Formula, Space group, System, Method, Remark, Atomic volume [Å3/atom], experimental value
ZrTaCr2C4, "P2/m, no. 10", -, r2SCAN+rVV10, not the ground state, 10.5, -
3R-Nb2CS2, -, -1.6% uniaxial deformation along [11-20], r2SCAN+D3(BJ), -, 15.6, unstrained Nb2CS2 (R-3m): volume = 15.76 Å³/atom (diffraction)
Zn2In2S5, R3m, -, SevenNet-l3i5+D3(BJ) (machine-learned potential), -, 22.0, volume = 22.00 Å³/atom (diffraction)
Bi2FeAlO6, P4/mmm, -, r²SCAN, -, 11.2, -
PtPdFe2Te8, "C2/m, no. 12", +1% isotropic strain within the (001) plane, PBEsol, -, 23.5, -
TaTi3C3, "Cmcm, no. 63", -, r²SCAN, -, 11.6, -
PbPd6Sb, "Cm, no. 8", -, PBEsol, -, 16.2, -
In4AuSb5, R-3m, -, PBEsol, -, 26.5, -
Au2Ag5, "I4/mmm, no. 139", -, EAM (force field), -, 17.0, -
Sn5STe4, R3m, +2% biaxial strain in the (11-20) plane, PBEsol, -, 30.2, -
C30H18, C2/c, at 6 GPa, HSE06+D3, -, 8.2, "C30H18 (C2/c) at ambient pressure: volume = 10.65 Å³/atom (296 K, diffraction)"
ordered Hf0.5Ti1.5CN, "Pmmm, no. 47", +0.5% isotropic strain within the (001) plane, MACE-MPA-0 (machine-learned potential), -, 10.5, -
ilmenite-type SnMgO3, -, -, HSE06, -, 11.3, -
Al6Si5, R-3c, -1% uniaxial strain along [0001], PET-OMat-S (machine-learned potential), -, 19.3, -
TlAuSc2, "P4/mmm, no. 123", -, vdW-DF3-opt1, -, 20.7, -
MgCd4O5, I4/m, +2% uniaxial strain along [100], r²SCAN, -, 12.6, -
Co2Cu5Ni5, C2/m, -, EAM (force field), -, 11.3, -
Ni3Pt3Co2, "Cm, no. 8", -, HSE06, -, 13.3, -
ordered Ba0.75Ca0.25O, "Cmmm, no. 65", -, rigid-ion Morse (force field), -, 18.8, -
Ag3SeH, "Pm-3m, no. 221", -, PET-MAD-S 1.6 (machine-learned potential), -, 15.6, -
IrCo5Ti6, "Immm, no. 71", -, r²SCAN, -, 13.7, -
CsK2I3, P-3m1, -, r²SCAN, -, 49.0, -
Pu2SOF2, "P-4m2, no. 115", "P-4m2 ordering, 100% unlike pairs", SevenNet-l3i5 (machine-learned potential), -, 17.4, -
Fe2MnTi3, "P4/mmm, no. 123", -, TM, -, 12.7, -
Ti3La4O12, "R-3, no. 148", -2% isotropic strain within the (11-20) plane, PET-MAD-S 1.6+D3(BJ) (machine-learned potential), -, 11.8, unstrained Ti3La4O12 (R-3): volume = 12.33 Å³/atom (diffraction)
SnBePAs, "Cc, no. 9", -, PET-OMAD-S (machine-learned potential), -, 20.7, -
Ga2AlAg3S6, "P31m, no. 157", "P31m ordering, 67% unlike pairs", HSE06, -, 18.7, -
ZnS, "P42/mnm, no. 136", -, HSE06, -, 20.9, ZnS (P63mc): volume = 19.81 Å³/atom (diffraction)
ordered Hf0.25Zr0.5Ti0.25O2, "C222, no. 21", +1.5% isotropic strain within the (010) plane, PBEsol, -, 13.5, -
Fe3Mn13, "Amm2, no. 38", -, MEAM (force field), -, 12.4, -
Ga10N8AsP, "C222, no. 21", -, PET-MAD-S 1.6 (machine-learned potential), -, 13.0, -
Cr3Te4, R-3, -, MS1, -, 22.3, -